DFT results

HSE06 predicts that MnAu2Ag6 (C2/m) has a theoretical band gap of 0.00 eV.
LDA predicts that a Nb3B4(100) slab (#71) (7.8 Å film) has a density of states within about 0.2 eV of the Fermi level of 0.314 states/eV per atom.
mBEEF predicts that a neutral Al vacancy (next to 3 N) in Al5N4As (Cm) (30-atom cell, from the pure elements) (remark: doubtful: it includes the strain energy of another functional's geometry) has a formation energy of 4.78 eV.
HSE06 predicts that a neutral Ta vacancy (15-fold site) in Ta4V3 (P6/mmm) (28-atom cell) has a density of states within about 0.4 eV of the Fermi level of 0.731 states/eV per atom.
r²SCAN gives a CoCu2Al3(11-20) slab (#156) (5.4 Å film) a surface energy of 1.47 J/m².
HSE06 gives La3Rh4Ga2 (#12) a theoretical band gap of 0.00 eV.
r2SCAN+rVV10 predicts that a two-dimensional crystal of ordered InTe0.5Se0.5 (#164) (1 layer) (remark: doubtful) has an electron affinity of 4.09 eV.
r2SCAN+rVV10+SOC predicts that a VW2(001) slab (#139) (9.2 Å film) has a work function of 4.36 eV.
HSE06 gives I substituting for Br in Ba2P7Br (P21/m) (1 in 4) a theoretical widest gap near the Fermi level of 2.383 eV and a theoretical gap between filled and empty levels of 2.383 eV.
BEEF-vdW predicts that a neutral Sr interstitial in Sr2Pt4NiGe3 (P-4m2) (30-atom cell) has a density of states within about 0.4 eV of the Fermi level of 0.500 states/eV per atom.
PBEsol predicts that zirconium on the copper site (ZrCu) in Pt7Cu (#225) (1 in 4) (remark: doubtful) has a density of states within about 0.4 eV of the Fermi level of 1.062 states/eV per atom.
r²SCAN gives Hf2TiSiGe (#26) a bulk modulus of 150 GPa.
LDA predicts that a pyrite-type lead dioxide(001) slab (10.8 Å film) has an electron affinity of 7.77 eV.
r2SCAN+rVV10 predicts that a neutral vacancy on the barium sublattice (VBa) (site 1 of 2) in Ba3In2WO9 (#164) (45-atom cell) has a net spin moment of the cell of 2 μB and a largest spin moment on one atom of 0.299 μB.
LDA gives a MgY5Sc4(101) slab (#123) (10.2 Å film) (remark: doubtful: it includes the strain energy of another functional's geometry) a surface energy of 1.24 J/m².
r²SCAN predicts that fluorine on the oxygen site (FO) (site 11 of 14) in lanthanum disilicate (#1) (1 in 28) (remark: doubtful) has a largest spin moment on one atom of 0.050 μB.
r²SCAN predicts that copper on the silver site (CuAg) (site 1 of 3) in Pt3Ag5 (#166) (1 in 20) has a density of states within about 0.4 eV of the Fermi level of 0.383 states/eV per atom.
r²SCAN gives a neutral Sn-on-Si antisite (next to 1 Ge and 3 Si) in Sn6GeSi3 (R3m) (30-atom cell) a mean outward shift of the defect site's first shell of neighbours of 0.180 Å and a largest shift of a host atom of 0.184 Å.
PBEsol predicts that gold on the nickel site (AuNi) (site 2 of 2) in Pt2Ni3Cu5 (#187) (16.7% Au) (remark: doubtful) has a spin polarisation near the Fermi level of -14.45 % and a net spin moment of the cell of 0.883 μB.
PBEsol gives a film with its surfaces parallel to the (0001) planes of Pt2Au (about 14 Å thick ({111} on the underlying cubic axes)) a work function of 5.97 eV.
In the lab, CaAs (P-62m) shows a = 7.858, c = 5.921 Å (diffraction). r²SCAN gives CaAs (#189) a lattice constant a of 7.871 Å, a lattice constant c of 5.926 Å, a density of 3.604 g/cm³, a mean distance to the nearest neighbour of 2.774 Å and a mean distance from Ca to its 6 nearest neighbours of 3.024 Å.
HSE06 gives the (001) surface of Mg5Rh6Cu (Immm) (19.4 Å film) (remark: doubtful: it includes the strain energy of another functional's geometry) a surface energy of 1.77 J/m².
PBEsol predicts that manganese on the niobium site (MnNb) in Zr2NbSi2 (#127) (1 in 6) has a substitution energy of 1.16 eV.
r2SCAN+SOC predicts that silver on the indium site (AgIn) (site 1 of 3) in In5Sn3 (#123) (1 in 20) (remark: doubtful: it includes the strain energy of another functional's geometry) has a substitution energy of 0.24 eV.